GeTe in R-3m was studied in r²SCAN+rVV10, where its calculated band gap of a free layer equals 2.02 eV. The (101) surface of NiPbBi2 in Pnma (no spin) was studied in r2SCAN meta-GGA, where its surface energy equals 0.17 J/m2. Within r2SCAN meta-GGA, LuSc<sub>2</sub>P<sub>3</sub> in P-3m1 is found to have a bulk modulus of 99 GPa. tetragonal HgSc2SnS6 in I41/amd was studied in HSE06 hybrid DFT, where its calculated band gap equals 2.04 eV. Sr<sub>3</sub>AlO<sub>4</sub>F in P4/nmm was studied in HSE06 hybrid DFT, where its calculated least direct gap equals 5.11 eV. Ta<sub>3</sub>Nb<sub>3</sub>Sb<sub>2</sub> in P4mm was studied in r2SCAN meta-GGA, where its density equals 10.83 g/cm³, its energy above competing phases equals 149 meV/atom, its cohesive energy equals 6.15 eV/atom and its states at Fermi level equals 0.64 per eV per atom. the AgAuSe (100) surface in C2/m was studied in r2SCAN meta-GGA, where its ionization potential equals 5.24 eV. Within r2SCAN meta-GGA, the IrSiP (100) surface in Pmn2<sub>1</sub> is found to have a work function of 4.89 eV. Within RPBE, the Re<sub>3</sub>Co (10-10) surface in P6<sub>3</sub>/mmc is found to have an adsorption energy of whole N2 in RPBE of -0.56 eV. KBaZrSbO6 in P4/nmm was studied in r2SCAN meta-GGA, where its volume equals 13.7 Å³/atom. Within r2SCAN meta-GGA, BaMgO<sub>2</sub> in P3<sub>1</sub>21 is found to have a volume of 17.0 Å³/atom. Within r2SCAN meta-GGA, CoNi<sub>3</sub>Pd<sub>2</sub> in C2/m is found to have a shear modulus of 70 GPa and a Young's modulus of 186 GPa. the NaGdAu<sub>14</sub>Se<sub>16</sub> (111) surface in C2/m was studied in r²SCAN+rVV10, where its surface energy equals 0.61 J/m2. An interstitial oxygen atom in Zr<sub>2</sub>Tl in P6<sub>3</sub>/mmc was studied in r2SCAN meta-GGA (remark: in a cell of 18 atoms), where its binding energy of one added O atom equals 4.39 eV and its volume that one added O atom takes up equals 6.6 Å³. Pd<sub>2</sub>B in Pnnm was studied in r2SCAN meta-GGA, where its volume equals 12.7 Å³/atom. In experiments on it, the volume is 12.47 Å³/atom (diffraction). Within BEEF-vdW, NaPd7 in P63/mmc is found to have a density of 9.85 g/cm³ and a states at Fermi level of 1.48 per eV per atom.